MnPSe3 (R-3): theory against experiment

Lattice constant c. Calculations give 20.96 Å with r²SCAN, 22.62 Å with PBE0, 19.72 Å with rev-vdW-DF2, 20.7 Å with HSEsol, 19.62 Å with vdW-DF-cx, 22.89 Å with GGA-PBE, 20.85 Å with LAK, 19.96 Å with optB88-vdW, 20.2 Å with r2SCAN+D4, 21 Å with r2SCANh, 23.16 Å with PBE+U, 20.09 Å with GGA-PBEsol, 20.07 Å with r2SCAN+rVV10 and 22.59 Å with HSE. Experiment gives 20.023 Å (295 K, powder X-ray diffraction), 19.996 Å (rhombohedral layered van der Waals, hexagonal setting, diffraction), 20.019 Å (100 K) and 20.051 Å (synchrotron powder X-ray diffraction).

Band gap. Calculations give 1.65 eV with SCAN, 7.20 eV with LC-ωPBE, on the r2SCAN+rVV10 structure, 2.89 eV with HISS, on the r2SCAN+rVV10 structure, 2.45 eV with HSEsol, 0.69 eV with GGA-PBEsol, 2.22 eV with r2SCAN with its own U and V, on the r2SCAN+rVV10 structure, 2.42 eV with HSE, 2.61 eV with G0W0 from r2SCAN, on the r2SCAN+rVV10 structure, 3.31 eV with PBE0, 0.97 eV with GGA-PBE, 1.89 eV with PBE+U, 0.71 eV with rev-vdW-DF2, 1.66 eV with r²SCAN and 3.64 eV with r2SCAN0. In the lab it is 2.5 eV, 2.27 eV (optical gap, at an unstated temperature, by optical absorption) and 2.29 eV (295 K, optical transmission).

Lattice constant a. Calculations give 6.406 Å with HSE, 6.356 Å with r2SCAN+D4, 6.469 Å with PBE+U, 6.354 Å with r2SCAN+rVV10, 6.335 Å with vdW-DF3-opt2, 6.328 Å with HSEsol, 6.397 Å with r2SCANh, 6.39 Å with GGA-PBE, 6.393 Å with optB88-vdW, 6.405 Å with PBE0, 6.387 Å with r²SCAN, 6.27 Å with GGA-PBEsol, 6.358 Å with MS2 and 6.604 Å with vdW-DF2. Measurements give 6.394 Å (100 K), 6.38 Å (295 K, powder X-ray diffraction), 6.38 Å and 6.387 Å (rhombohedral layered van der Waals, hexagonal setting, diffraction).